crystal & symmetry & functional & remark & enthalpy of formation [eV per atom] & observed \\
\hline
HgZn$_{2}$Se$_{3}$ & No. 5 & r²SCAN+D3(BJ) & doubtful: it includes the strain energy of another functional's geometry & -0.53 & - \\
KLiBe$_{2}$P$_{2}$ & No. 164 & PET-OMAD-S+D3(BJ) (machine-learned potential) & - & -0.50 & - \\
MnFeCo$_{6}$B$_{4}$ & No. 38 & PBEsol & - & -0.33 & - \\
LaPt$_{2}$Sn & No. 166 & r²SCAN+SOC & - & -0.95 & - \\
Mg$_{3}$MnSe$_{2}$Te$_{2}$ & No. 160 & HSE06 & not the ground state & -1.12 & - \\
SrH2CdO2Cl2 & P3m1 & TPSS & - & -1.57 & - \\
chalcopyrite silver indium telluride & - & PBEsol & - & -0.22 & formation enthalpy = -115 kJ/mol (at 298 K, by electromotive force measurements) \\
Pt$_{3}$Te$_{5}$Se & No. 146 & HSE06+D3(BJ) & - & -0.49 & - \\
NaLiSe & R-3m & MACE-MPA-0 (machine-learned potential) & - & -1.04 & - \\
Ga$_{4}$AsSb$_{3}$ & No. 25 & LAK & doubtful: it includes the strain energy of another functional's geometry & -0.30 & - \\
Bi$_{4}$As$_{2}$S$_{3}$ & No. 164 & rVV10 & - & -0.24 & - \\
Ta$_{2}$VC$_{3}$ & No. 164 & PBEsol & - & -0.60 & - \\
TiTaMoRu & No. 99 & MS0 & - & -0.44 & - \\
Ga$_{5}$NP$_{3}$As & No. 160 & LDA & - & -0.31 & - \\
In$_{2}$Ga$_{2}$Se$_{3}$Te & No. 160 & LDA & - & -0.46 & - \\
Ba4P2ClBr & P2/m & PBEsol & - & -1.68 & - \\